Zr3Cu4Si2 (P-62m): theory against experiment

Volume
- calculated, PET-MAD-S 1.6 (machine-learned potential): 15.37 Å³/atom
- calculated, optB88-vdW: 15.66 Å³/atom
- calculated, DFT (r2SCAN): 15.38 Å³/atom
- calculated, r2SCAN+D3(BJ): 15.11 Å³/atom
- calculated, hybrid DFT (HSE06): 15.52 Å³/atom
- calculated, DFT-PBEsol: 15.12 Å³/atom
- calculated, DFT-PBE: 15.64 Å³/atom
- calculated, HISS: 15.44 Å³/atom
- calculated, SevenNet-l3i5 (machine-learned potential): 15.64 Å³/atom
- calculated, SevenNet-0 (machine-learned potential): 15.67 Å³/atom
- measured: 15.55 Å³/atom (diffraction)

Lattice constant c
- calculated, DFT-PBE: 3.994 Å
- calculated, DFT (r2SCAN): 3.989 Å
- calculated, DFT-PBEsol: 3.957 Å
- measured: 3.98 Å (diffraction)

Lattice constant a
- calculated, DFT-PBEsol: 6.3 Å
- calculated, DFT-PBE: 6.387 Å
- calculated, DFT (r2SCAN): 6.331 Å
- measured: 6.372 Å (diffraction)